Formula, Symmetry, Case, Theory, Result, experimental value
La2SnSe, I4_1/amd, -, r2SCAN+rVV10, G-modulus 33 GPa; elastic modulus 84 GPa, -
Mn3Al2Ge, Cmmm, -, r²SCAN, mass density 5.81 g/cm^3; decomposition energy (negative if stable) 20 meV atom⁻¹; E_coh per atom 3.71 eV/atom; electronic density of states at the Fermi level N(E_F) 0.42 per eV per atom, -
CsPO2F2, Pnma, -, diffusion Monte Carlo on cohesion (with LDA's fixed nodes), DMC cohesive energy 4.67 eV/atom, -
MnFe5, P4/mmm, (102) surface, r²SCAN, γ_surf 2.40 J/m², -
(10-10) Sc3GeN2 surface, P6_3/mmc, -, r2SCAN+rVV10, γ_surf 1.62 J/m², -
BaSr2Y2Cu2PtO10, Cm, -, r2SCAN+U, calculated smallest valence-to-conduction band separation at the same k-point 1.98 eV, -
double perovskite Cs2NaYF6, -, -, HSE06, calculated band-gap energy 9.45 eV, -
Fe7Al12, P-1, -, r²SCAN, ΔE_f -0.23 eV/atom, -
C20H4B2F10, P-1, -, HSE06+D3, calculated smallest valence-to-conduction band separation at the same k-point 2.92 eV; mass density 1.87 g/cm^3; decomposition energy (negative if stable) 436 meV atom⁻¹, -
NaAgF4, I4/mcm, -, "an optimally tuned hybrid (PBE-based, with a spin-orbit correction)", calculated smallest vertical gap minus fundamental gap at the optimally tuned hybrid level 0.11 eV, -
ZnFeO(PO4), Cc, -, r2SCAN+U, cell volume per atom 11.6 Å³/atom, -
(1 1 2) FeCoB2 surface, Pmc2_1, -, r²SCAN, γ_surf 2.45 J/m², -
Mn5B6, Cmmm, -, r²SCAN, cell volume per atom 8.2 Å³/atom, -
Sr2TcO4, I4/mmm, -, r²SCAN, "maximum local moment m_max 1.47 Bohr magnetons; saturation magnetisation μ_0M_s 0.00 T; lowest energy among non-FM spin configurations, referenced to FM -320 meV per magnetic atom", -
β-Ti3Au, -, -, r²SCAN, cell volume per atom 16.5 Å³/atom, volume 16.54 Å³/atom (diffraction)
Bi6SbO12, R-3, -, r²SCAN, calculated band-gap energy 0.00 eV, -
Mn12Ge5, R32, (10-10) surface, r²SCAN, γ_surf 1.25 J/m², -
PrAg5Al7, Imm2, -, r²SCAN, ΔE_f -0.21 eV/atom, -
AgInSiSe4, I-4, -, HSE06, calculated smallest valence-to-conduction band separation at the same k-point 2.49 eV; mass density 4.82 g/cm^3; decomposition energy (negative if stable) 9 meV atom⁻¹, -
CuFeO3, R-3, -, r2SCAN+U, bulk modulus B 207 GPa, -
K2MnGe3O8, R3m, -, HSE06, cell volume per atom 13.9 Å³/atom, -
cubic perovskite SrFeO3, -, -, HSE06, mass density 5.64 g/cm^3; decomposition energy (negative if stable) 46 meV atom⁻¹, "density 5.488 g/cm³ (perovskite, from unit-cell volume)"
MgMnTe2, I-42d, (110) surface, r²SCAN, ionization potential (IP) 5.83 eV, -
monoclinic In2Ge2O7, -, -, r²SCAN, bulk modulus B 150 GPa, -